* PbPF7 (space group P-1, triclinic): r²SCAN+rVV10 mean atoms-in-molecules (AIM) basin volume for Pb 20.6 Å³, mean atoms-in-molecules (AIM) basin volume for P 2.1 Å³, mean atoms-in-molecules (AIM) basin volume for F 12.3 Å³
* YAu2Al4 (space group Pnma): r2SCAN N_4d(E_F) of Y in states/(eV·Y atom) 0.46, N_5d(E_F) of Au in states/(eV·Au atom) 0.040, N_3p(E_F) of Al in states/(eV·Al atom) 0.18
* C6H9ClN2 (space group P-1): r²SCAN+rVV10 electron DOS effective mass 4.3 mₑ, CB effective density of states at 300 K 2.2e+20 cm⁻³, spacing of the two lowest CBs 0.06 eV, m_h 2.6 mₑ, hole density-of-states effective mass 2.8 mₑ, hole effective density of states (Nv) at 300 K 1.1e+20 cm⁻³
* Pu2LiCs3S6 (space group C2/m, monoclinic): r²SCAN+rVV10 magnetic moment 0.7 μ_B/atom
* PaHg2Cs3Se6 (space group C2/m, monoclinic): r²SCAN+rVV10 avg. Bader charge (Cs) 0.78 e, avg. Bader charge (Hg) 0.41 e, avg. Bader charge (Pa) 2.19 e, avg. Bader charge (Se) -0.89 e
* MnAg2SbS4 (space group Pmn21, orthorhombic): r2SCAN number of electrons in occupied 4d states per Ag atom 9.8, Ag 4d-band center vs. E_F (occupied states) -3.39 eV, number of electrons in occupied 3d states per Mn atom 5.3, Mn 3d-band center vs. E_F (occupied states) -2.89 eV, number of electrons in occupied 5s states per Sb atom 1.7, Sb 5s-band center vs. E_F (occupied states) -9.47 eV
* SnNbTe2 (space group P-6m2): r²SCAN+rVV10 elastic stiffness C11 95.7 GPa, elastic stiffness C12 26.2 GPa, elastic stiffness C13 23.0 GPa, elastic stiffness C33 146 GPa, elastic stiffness C44 5.4 GPa
* Pt6HfSb (space group P4/mmm, tetragonal): r2SCAN avg. Bader charge (Hf) 2.02 e, avg. Bader charge (Pt) -0.49 e, avg. Bader charge (Sb) 0.92 e
* LaAs (space group Pm-3m): r²SCAN+rVV10 atomic volume 26 Å³ per atom; vs measured: LaAs (Fm-3m): volume 29.09 Å³/atom (diffraction)
* CoTiAs (space group Pnma, orthorhombic): r2SCAN interband contribution to ε_2 at 3 eV 14, interband contribution to ε_2 at 5 eV 8.7
* ScYI6 (space group C2, monoclinic): r²SCAN+rVV10 m* of holes at 19° from the normal to (001) 0.67 mₑ, hole effective mass at 19° from the a axis 1.6 mₑ, m_h* (∥ b) 3.4 mₑ
* IrRh2Co (space group Pmmm, orthorhombic): r2SCAN N_3d(E_F) of Co in states/(eV·Co atom) 1.34, N_4d(E_F) of Rh in states/(eV·Rh atom) 0.94, N_5d(E_F) of Ir in states/(eV·Ir atom) 1.13
* Sn2NpK3Te6 (space group C2/m, monoclinic): r²SCAN+rVV10 heat of formation -0.9 eV per atom
* C8H18N10S2 (space group P-1): r²SCAN+rVV10 computed smallest direct band-gap energy E_g,dir 2.30 eV
* NiMn3Cm4O12 (space group P-1, triclinic): r²SCAN+U M_tot 15 μB per formula unit, μ_0M 0.75 T
* TlK5Cl6 (space group C2/m, monoclinic): r²SCAN+rVV10 heat of formation -2.1 eV per atom